Compound & Space group & System & Theory & Volume [Å³/atom] & experiment \\
\hline
SrInGaSnO$_6$ & R3, no. 146 & - & r2SCAN+D3(BJ)-ATM & 12.5 & - \\
Ag2HgSbTe4 & I-42m & - & PET-OMAD-S (machine-learned potential) & 33.7 & - \\
BaAg$_2$Ge$_2$ & I4/mmm, no. 139 & - & WC & 22.2 & volume = 22.42 Å³/atom (diffraction) \\
CsPtH$_2$ & Cmcm, no. 63 & - & HSEsol & 21.9 & - \\
Rb$_2$BiSbO$_4$ & C2, no. 5 & - & MACE-MPA-0 (machine-learned potential) & 22.6 & - \\
MgZn$_3$Se$_3$Te & P3m1, no. 156 & - & DFT-r2SCAN & 25.1 & - \\
SrSnO$_2$ & Pmmn, no. 59 & - & DFT-r2SCAN & 21.2 & - \\
Ge$_5$Si & I$\bar{4}$m2, no. 119 & - & PET-MAD-S 1.6 (machine-learned potential) & 22.4 & - \\
MgGeAs$_2$ & I$\bar{4}$2d, no. 122 & - & PET-OMat-S+D3(BJ) (machine-learned potential) & 24.6 & - \\
Nb5In & P4/mmm & - & DFT-PBEsol & 18.1 & - \\
BaMgO$_2$ & Cmcm, no. 63 & - & DFT-r2SCAN & 15.7 & - \\
AgAlSnS$_4$ & I$\bar{4}$, no. 82 & - & HISS & 24.2 & - \\
CdZn$_2$PBr$_3$ & Pm, no. 6 & - & PET-OMAD-S+D3(BJ) (machine-learned potential) & 25.6 & - \\
Ta$_3$Sn$_2$PbSe$_6$ & P$\bar{6}$2m, no. 189 & - & DFT-HSE06 & 23.8 & - \\
SnGe$_4$Se$_4$Te & R3m, no. 160 & - & DFT (LDA) & 23.2 & - \\
ordered Al$_{0.75}$In$_{0.25}$N & P$\bar{4}$3m, no. 215 & - & PET-OMAD-S (machine-learned potential) & 11.6 & - \\
MoO$_2$I$_2$ & C2/c, no. 15 & at 4 GPa & rVV10 & 23.2 & - \\
PdAuZn & I4mm, no. 107 & +0.75% (001) biaxial strain & DFT-HSE06 & 15.5 & - \\
As$_4$Se$_3$ & R$\bar{3}$m, no. 166 & at 3 GPa & MACE-MPA-0+D3(BJ) (machine-learned potential) & 21.1 & - \\
In$_2$Ga$_2$PAs$_3$ & P3m1, no. 156 & at 4 GPa & r2SCAN+D3(BJ)-ATM & 23.4 & - \\
CrB$_3$ & R$\bar{3}$m, no. 166 & - & SG4 & 7.7 & - \\
Ti5S2Se6Te2 & P3m1 & +2% biaxial strain in the (0001) plane & DFT (LDA) & 21.3 & - \\
CaTlSbBr$_3$Cl$_3$ & P1, no. 1 & - & DFT-r2SCAN & 34.8 & - \\
TaPt & P4/nmm, no. 129 & +1.5% (100) biaxial strain & MS-B86bl & 16.6 & - \\
Ga$_5$AlN$_6$ & P3m1, no. 156 & - & PET-OMAD-S+D3(BJ) (machine-learned potential) & 11.0 & - \\
In$_2$BAlSb$_2$P$_2$ & P1, no. 1 & - & PET-OMat-S (machine-learned potential) & 24.4 & - \\
chalcopyrite AgGaSe$_2$ & I$\bar{4}$2d, no. 122 & - & DFT-r2SCAN & 24.9 & volume = 24.26 Å³/atom (diffraction) \\
YScC & P2/m, no. 10 & under uniaxial strain of +0.8% in the [010] direction & DFT-r2SCAN & 20.5 & - \\
half-Heusler HfPtGe & F$\bar{4}$3m, no. 216 & at 5 GPa & DFT-PBEsol & 18.4 & - \\
NaBeN & P6$_3$/mmc, no. 194 & - & DFT-PBEsol & 10.0 & - \\
HfPdCuSi$_2$ & I$\bar{4}$m2, no. 119 & - & LAK & 15.2 & - \\
ZrAl$_2$Ge & I4/mmm, no. 139 & - & DFT-r2SCAN & 17.3 & - \\